Computed values

Task: estimate the GGA-PBEsol result for Pb2SnTiO6 (lead tin titanium oxide) [P4mm].
Answer: volume 13 Å^3/atom

Q: What does PET-OMat-S (machine-learned potential) give for Si7C [P-43m]?
A: The volume is 18 Å^3/atom.

Q: What does GGA-PBE give for hexagonal FeGe [P6/mmm] (spins ferromagnetic)?
A: The volume is 14 Å^3/atom.
Experimentally, FeGe (P213) has a volume of 12.89 Å³/atom (diffraction).

Q: What does GGA-PBEsol give for SnSi3O8 [P3m1]?
A: The volume is 20 Å^3/atom.

Task: estimate the GGA-PBEsol result for cubic SnSrO3 [Pm-3m].
Answer: volume 13 Å^3/atom
In experiments on SnSrO3 (Pnma), the volume is 13.13 Å³/atom (diffraction).

Task: estimate the r2SCAN meta-GGA result for γ-AlTi.
Answer: volume 16 Å^3/atom

Q: What does r2SCAN meta-GGA give for B20 AlPt [P213]?
A: The volume is 15 Å^3/atom.

Task: estimate the PET-OMAD-S (machine-learned potential) result for YSc6InN8 (yttrium scandium indium nitride) [C2/m] ((001)-plane biaxial strain: +1.5%).
Answer: volume 12 Å^3/atom